With LDA, we obtain for Bi2O6Pb [#162] an average volume per atom of 15.4 Å³/atom.
Calculations on 2H-lead iodide with HSEsol yield a heat of formation of -0.70 eV per atom. In experiments on it, the formation enthalpy is -41.85 kcal/mol (CdI2 type, 298 K).
Calculations on CaPbSr [#216] with mBJ yield a calculated Eg^dir − Eg (mBJ) of 0.00 eV.
Calculations on I10SnTl6 [#163] with r²SCAN+rVV10 yield an average volume per atom of 37.5 Å³/atom.
Calculations on beta-titanium trichloride [#193] with r²SCAN+rVV10 yield an average volume per atom of 23.8 Å³/atom. When TiCl3 (P63/mcm) is measured, the volume is 24.77 Å³/atom (diffraction).
With r²SCAN+rVV10, we obtain for zinc-blende indium nitride a shear modulus G of 54 GPa and a modulus of elasticity in tension of 143 GPa.
Calculations on Br2Gd2Se [#166] with r²SCAN+rVV10 yield an average volume per atom of 28.2 Å³/atom.
With r2SCAN, we obtain for Nb3Si [#121] an average volume per atom of 16.9 Å³/atom. Measurements on Nb3Si (Pm-3m) find a volume of 18.79 Å³/atom (diffraction).
With r2SCAN, we obtain for B3Mo2W2 [#44] a heat of formation of -0.32 eV per atom.
With PBE, we obtain for BIr5OsTi2 [#129] an average volume per atom of 13.9 Å³/atom.
Calculations on CsSH [Pnma] with r2SCAN yield a net magnetic moment μ of 0.00 μB per atom.
With r2SCAN, we obtain for cesium pentazolate [#108] a net magnetic moment μ of 0.00 μB per atom.
With r²SCAN+rVV10, we obtain for rock-salt gallium nitride [#225] a heat of formation of -0.27 eV per atom. Experiment gives GaN (P63mc) a formation enthalpy of -37.7 kcal/mol (standard heat of formation extracted from N2 equilibrium pressure curve, equilibrium N2 pressure).
Calculations on CdLu2O6Ti [#8] with r2SCAN yield a ρ_calc of 7.65 g/cm³, an energy relative to the most stable decomposition products of 64 meV per atom and an atomization energy per atom of 6.26 eV per atom.
With r2SCAN, we obtain for ordered Ga0.5Al0.5F2 [#63] a calculated Eg of 3.67 eV.
With r²SCAN+rVV10, we obtain for AgMnTe2 [#227] a ρ_calc of 7.19 g/cm³, an atomization energy per atom of 3.21 eV per atom and a DOS at EF of 0.226 per eV per atom.
With r2SCAN, we obtain for cupric oxide [#131] a heat of formation of -0.76 eV per atom. Experiment gives CuO (C2/c) a formation enthalpy of -157 kJ/mol, or -0.814 eV/atom (298 K).
With r²SCAN+D4, we obtain for Br3S [#221] a net magnetic moment μ of 0.00 μB per atom.
Calculations on AlMnO6Sb2 [#1] with r²SCAN+rVV10 yield an average volume per atom of 14.3 Å³/atom.
Calculations on C2VW [#194] with r2SCAN yield a largest site-resolved magnetic moment of 0.72 μB, a volume magnetization μ0M of 0.00 T, a magnitude of the spin polarisation of the Fermi-level density of states of 0.0 % and an energy gain of the FM state over the most stable alternative spin configuration of -5.2 meV per magnetic atom.
With PBEsol, we obtain for CoIn6Ni11 [#8] a largest site-resolved magnetic moment of 1.30 μB, a volume magnetization μ0M of 0.00 T, a magnitude of the spin polarisation of the Fermi-level density of states of 0.0 % and an energy gain of the FM state over the most stable alternative spin configuration of -6 meV per magnetic atom.
Calculations on Ni8Te3 [P-3m1] with r²SCAN+rVV10 (remark: the magnetic order is undecided) yield a net magnetic moment μ of 0.04 μB per atom.
With r²SCAN+rVV10, we obtain for iron diantimonide [#58] a shear modulus G of 63 GPa and a modulus of elasticity in tension of 152 GPa.
Calculations on Mn3Ni2O8 [#186] with r²SCAN+U (remark: the magnetic order is undecided) yield a net magnetic moment μ of 0.00 μB per atom.
With PBE, we obtain for BaCoO2 [#152] a ρ_calc of 5.69 g/cm³, an energy relative to the most stable decomposition products of 104 meV per atom and an atomization energy per atom of 4.97 eV per atom.
With r²SCAN+U, we obtain for MoO4P [#63] a net magnetic moment μ of 0.00 μB per atom.
Calculations on CsI4NaSr [#74] with r2SCAN yield an average volume per atom of 51.9 Å³/atom.
With r²SCAN+U, we obtain for vacancy-ordered double perovskite Cs2MoCl6 [Fm-3m] a largest site-resolved magnetic moment of 1.46 μB, a volume magnetization μ0M of 0.08 T and an energy gain of the FM state over the most stable alternative spin configuration of 0.0 meV per magnetic atom.
With r2SCAN, we obtain for Cs2Ge4Sr [#82] a calculated Eg of 1.50 eV.
Calculations on OS3Si2Zr3 [#129] with PBE yield a heat of formation of -1.64 eV per atom.
With PBEsol+DMFT at 600 K with a fixed double counting, paramagnetic, we obtain for CrO6SrTe [#5] (double counting: fixed, kelvin: 600) a largest screened local moment along one axis from paramagnetic DMFT of 2.0 μB and a largest equal-time local moment along one axis in DMFT of 2.36 μB.
With HSEsol, we obtain for Br4Cs2GeI2 [#12] a net magnetic moment μ of 0.00 μB per atom.